Computed values

BiScSeTe2 in R3m
functional: PBE+D3(BJ)
remark: without LO-TO splitting
maximum zone-center phonon frequency (no LO-TO splitting): 236 cm-1

MoCrS4 in P-6m2
functional: PBE+D3(BJ)
remark: without LO-TO splitting
maximum zone-center phonon frequency (no LO-TO splitting): 500 cm-1

ScGaO₃ in P3m1
functional: MACE-MPA-0+D3(BJ) (machine-learned potential)
remark: without LO-TO splitting
maximum zone-center phonon frequency (no LO-TO splitting): 678 cm-1

AlGa₂As₃ in Imm2, -0.8% biaxial strain in the (001) plane
functional: GFN1-xTB (tight binding)
remark: without LO-TO splitting
maximum zone-center phonon frequency (no LO-TO splitting): 331 cm-1

rocksalt LiF, +0.5% uniaxial strain along [001]
functional: GGA-PBE
remark: without LO-TO splitting
maximum zone-center phonon frequency (no LO-TO splitting): 284 cm-1
observed: unstrained LiF (Fm-3m): highest zone-centre phonon 305.2 cm⁻¹

NbTaLi₂S₆ in R3
functional: SevenNet-l3i5 (machine-learned potential)
remark: without LO-TO splitting
maximum zone-center phonon frequency (no LO-TO splitting): 436 cm-1

Sn₃Au in Pm3̄m
functional: GGA-PBE
remark: without LO-TO splitting
maximum zone-center phonon frequency (no LO-TO splitting): 110 cm-1

AlGaCo₂ in P4/mmm, +2% uniaxial strain along [110]
functional: PET-OMat-S (machine-learned potential)
remark: without LO-TO splitting
maximum zone-center phonon frequency (no LO-TO splitting): 347 cm-1